Computed values

Q: What does DFT (PBE) give for VTaS5 [I4mm, tetragonal] (under an applied pressure of 1 GPa)?
A: The cell volume per atom is 31 Å^3/atom.

Q: What does PET-MAD-S 1.6 (machine-learned potential) give for Zr2SrBaO6 [P4/mmm, tetragonal] (+3% (001) biaxial strain)?
A: The strain energy E_s is 26.67 meV/atom and the direction-averaged in-plane stress σ_ip (positive for tension) is 9.168 GPa.

Q: What does WC give for Al6ZnHg [P4/mmm, tetragonal] (+1.2% (110) biaxial strain)?
A: The density of states within about 0.2 eV of the Fermi energy is 0.365 states/eV per atom.

Q: What does PBE+U give for Gd3CaSi8 [R32, rhombohedral]?
A: The magnetic moment per atom is 1.9 μB/atom.

When Ga2O3 (alpha (corundum, rhombohedral), R-3c) is measured, the electron mass is 0.297 m_e (film, in the basal plane, infrared ellipsometry).
Task: estimate the DFT (PBEsol) result for α-gallium oxide [R-3c, rhombohedral].
Answer: m_e* 0.23 mₑ

Q: What does MACE-MPA-0 (machine-learned potential) give for alpha-MoB2 [P6/mmm] (remark: without LO-TO splitting)?
A: The top zone-centre optical mode is 768 cm⁻¹.

Task: estimate the HSE06 hybrid DFT result for PbHgSSe [Pmm2, orthorhombic].
Answer: computed smallest direct gap 1.578 eV

Task: estimate the PBE+D3 result for GaInSe2 [R3m, rhombohedral] (same cell size and shape as InGaS2).
Answer: computed smallest direct gap 0.821 eV

Task: estimate the DFT (PBE) result for MnDySi3 [Cmmm, orthorhombic].
Answer: cell parameter a 3.925 Å, b lattice parameter 21.90 Å and unit-cell parameter c 3.969 Å

Q: What does DFT (PBE) give for Hf2CaBaO6 [P4/mmm, tetragonal]?
A: The formation energy per atom is -3.2 eV per atom.

Task: estimate the DFT (PBEsol) result for Ge5HfN8 [R-3m].
Answer: directional harmonic mean hole mass ⟨1/m_h*⟩⁻¹ 0.385 mₑ

Task: estimate the r2SCAN meta-GGA result for MoW5 [Cmmm] (at 3 GPa).
Answer: density of states within about 0.2 eV of the Fermi energy 0.430 states/eV per atom

Q: What does DFT (PBE) give for AlHf [Pmma, orthorhombic]?
A: The density of states within about 0.4 eV of the Fermi energy is 0.720 states/eV per atom.

Q: What does optB86b-vdW give for CuCdO2 [R3m, rhombohedral] (+0.5% [0001] uniaxial strain)?
A: The density of states within about 0.2 eV of the Fermi energy is 0.791 states/eV per atom, the mean carrier speed at the Fermi energy is 1.948 10⁵ m/s, the largest atomic spin magnetic moment is 0.000 μB, the strain energy E_s is 0.054 meV/atom and the applied uniaxial stress (σ > 0 for tension) is 0.480 GPa.

Task: estimate the LAK result for ZnMgCl4 [P-4m2, tetragonal].
Answer: computed bandgap energy 5.0 eV

Q: What does SevenNet-l3i5+D3(BJ) (machine-learned potential) give for W2SiGeO8 [Pm] (remark: doubtful: it relaxed to a cell whose proportions differ from the given one's by over 8%)?
A: The cell volume per atom is 10 Å^3/atom.

Task: estimate the SevenNet-l3i5 (machine-learned potential) result for titanium orthosilicate (TiSiO4) [R-3m, rhombohedral].
Answer: G_Hill 25.44 GPa, polycrystalline Young's modulus (Hill) 70.69 GPa, C11 146.2 GPa, C12 92.54 GPa, C13 81.93 GPa and C33 153.2 GPa

Task: estimate the r2SCAN meta-GGA result for a sheet of Mo2SSe3.
Answer: computed bandgap energy 1.7 eV

Q: What does DFT-LDA give for Al2NP [P3m1]?
A: The lowest Γ-point phonon frequency excluding acoustic modes (imaginary reported as negative) is 143.7 cm⁻¹.

Task: estimate the DFT (PBEsol) result for GaInSe3 [P63/mmc, hexagonal].
Answer: cell volume per atom 25 Å^3/atom

Task: estimate the bond-order (force field) result for ZnCdTe2 [P-4m2] (+2.4% biaxial strain in the (001) plane).
Answer: strain energy E_s 6.161 meV/atom and direction-averaged in-plane stress σ_ip (positive for tension) 1.324 GPa

Task: estimate the DFT (PBEsol) result for GaIn2ScN4 [Cm, monoclinic] (-1% (001) biaxial strain).
Answer: m_e* 0.14 mₑ

Task: estimate the PET-OMat-S (machine-learned potential) result for Pd2GeSi [Pm].
Answer: bulk elastic modulus 129 GPa

When Ge (Fd-3m) is measured, the Knoop hardness is 800 kgf/mm², or 7.85 GPa (diamond, 298 K), the longitudinal speed of sound is 5.18 km/s (293 K), the transverse speed of sound is 3.1 km/s (293 K) and the Debye temperature is 374 K (pure).
Task: estimate the DFT (PBE) result for diamond-cubic germanium.
Answer: empirically estimated Vickers hardness 6.666 GPa, v_L (polycrystal) 4.840 km s⁻¹, polycrystalline shear wave velocity 2.957 km s⁻¹ and Debye temperature derived from elastic moduli 337.6 K